Computed values

Crystal; Symmetry; System; lab value; Theory; Calculated Eg [eV]
Li2MgGeSe2S2; C2, No. 5; -; -; hybrid DFT (HSE06); 3.5
K2NaBi; F-43m, No. 216; -; -; DFT (LDA); 0.3
WRuNi2; P4/mmm, No. 123; -; -; LAK; 0.0
Cd4Zn2Se3STe2; C2, No. 5; -; -; M06-2X; 3.8
HfTi2SiC4; P3m1, No. 156; -; -; hybrid DFT (HSE06); 1.4
MgZn5SSe5; Cm, No. 8; -; -; r²SCANh; 2.2
CdHgZn2S4; Cm, No. 8; -1.5% uniaxial strain along [010]; -; PBEsol+D3(BJ); 0.8
A15 Cr3Ir; -; -; band gap = 0 eV (a metal, no gap); hybrid DFT (HSE06); 0.0
ZrSSe; P3m1, No. 156; -; ZrSSe (P-3m1): band gap = 1.46 eV (single crystal, n-type, approximate); r²SCAN+rVV10; 0.9
CsScS2; P63/mmc, No. 194; at 3 GPa; -; DD-r²SCANH; 3.1
Ge3Si; P3m1, No. 156; -1% biaxial strain in the (0001) plane; -; N12-SX; 0.9
Ti2PtPd; Cmmm; -; -; HISS; 0.0
Zn5Se4Te; I-4m2, No. 119; +2% biaxial strain in the (100) plane; -; HSEsol; 1.7
K2H2Te; C2/c, No. 15; -; -; hybrid DFT (HSE06); 4.1
RuPtGa2; P4/mmm, No. 123; -; -; hybrid DFT (HSE06); 0.0
trilithium bismuthide; P63/mmc, No. 194; on the lattice of Li3Sb; unstrained Li3Bi (Fm-3m): band gap = 0.7 eV (thermal gap); rev-vdW-DF2; 0.3
CaMg; Pm-3m, No. 221; on the lattice of CaZn; -; HSE12s; 0.0
TaNb4N5; Amm2, No. 38; -; -; r²SCAN+SOC; 0.0
cubic perovskite CsHgF3; Pm-3m, No. 221; -3.6% biaxial strain in the (111) plane, other dimensions held; -; GLLB-SC; 2.5
chalcopyrite magnesium silicon arsenide; -; -; band gap = 1.83 eV; GW (G0W0 from HSE06); 2.0
Cs2KInBr4; P2/m; -; -; hybrid DFT (HSE06); 3.8
AgHg2TlTe4; I-42m; -; -; ωB97X; 3.5
Ga7As4Sb3; R3m, No. 160; -; -; DFT-PBEsol; 0.0
Ba2Au2Sn; Immm, No. 71; +1.5% biaxial strain in the (100) plane; -; DFT-PBEsol; 0.0